zirconium titanate (ZrTiO4) in P21/m, no. 11, (010) facet, 5.8 Å thick layer | PBE+U | computed band gap Eg 4.24 eV [experiment: bulk ZrTiO4 (alloy, Pbcn): band gap 3.65 eV (diffuse reflectance at room temperature)]
rock-salt SnTe in Fm-3m, (110) surface, 13.6 Å film | DFT (PBE) | electron affinity 4.04 eV [experiment: SnTe (Fm-3m): electron affinity 4.2 eV (8e+20 carriers per cm³, from Al-Al2O3-SnTe junction, tunnelling)]
Cs2ClBr in R-3m, no. 166, Se_Br defect, substitution level 1/7 | DFT (PBE) | total spin magnetic moment of the cell 1 Bohr magnetons
LiAg in I41/amd, no. 141, (001) facet, 7.5 Å thick layer | DFT (PBE) | specific surface energy 0.68 J/m^2
galena (lead sulfide) in Fm-3m, no. 225, (110) facet, 12.7 Å thick layer | DFT (PBE) | ionization potential 4.59 eV [experiment: PbS (Fm-3m): ionisation energy 5 eV (photoemission threshold)]
Cd12S9TeSe2 in P31m | PET-OMat-S (machine-learned potential) | isotropic shear modulus μ (Hill approximation) 16.35 GPa | VRH Young's modulus 44.17 GPa | maximum zone-centre phonon frequency ω_max of the modelled cell 275.4 1/cm | excess enthalpy over a mechanical mixture of P3m1 Cd4S3Se and P3m1 Cd4S3Te -0.437 meV atom⁻¹ | Voigt-Reuss-Hill Poisson ratio ν_VRH 0.351 | longitudinal sound speed in the polycrystalline material 3.837 km/s
palladium diselenide (PdSe2) in Pa-3, no. 205, (010) facet, 9.4 Å thick layer | revPBE | vacuum work function 4.52 eV [experiment: PdSe2 (puckered pentagonal layered, Pbca): work function 4.88 eV (film, 20 layers, Kelvin probe force microscopy)]
HfWC in P3m1, no. 156 | DFT (PBE) | DOS within ~0.2 eV of EF 0.326 states/eV per atom | average electron speed at the Fermi level 2.206 10⁵ m/s | isotropic shear modulus μ (Hill approximation) 118.4 GPa | VRH Young's modulus 304.6 GPa | C11 418.7 GPa | C12 152.0 GPa